DFT results

revPBE predicts that lonsdaleite germanium (ε_[11-20] = -0.5%, uniaxial) has an atomic volume of 24.5 Å³/atom. When unstrained Ge (Fd-3m) is measured, the volume is 22.63 Å³/atom (298 K, diffraction). GGA-PBEsol predicts that trigonal HfZrTiN3 [P3m1] (biaxial ε_∥ = -1.5%, (0001) plane) has an atomic volume of 10.7 Å³/atom. GGA-PBE gives orthorhombic Ti2N2O [Cmc21] an atomic volume of 16.7 Å³/atom. DFT-LDA predicts that hexagonal InAlO3 [P63/mmc] (biaxial ε_∥ = +1%, (10-10) plane) has an atomic volume of 10.8 Å³/atom. MACE-MPA-0 (machine-learned potential) gives orthorhombic niobia [Cmmm] an atomic volume of 14.5 Å³/atom. Experimentally, Nb2O5 (C2/c) has a volume of 11.91 Å³/atom (diffraction). GGA-PBEsol predicts that cubic As2Sn2O7 [Fd-3m] has an atomic volume of 12.2 Å³/atom. DFT-LDA predicts that In6GaAs7 [R3m] (+1% biaxial strain in the (0001) plane) has an atomic volume of 27.3 Å³/atom. PET-OMat-S (machine-learned potential) predicts that monoclinic CdZn2Te3 [Cm] (ordered Cm structure with 44% unlike-atom pairs) has an atomic volume of 31.7 Å³/atom.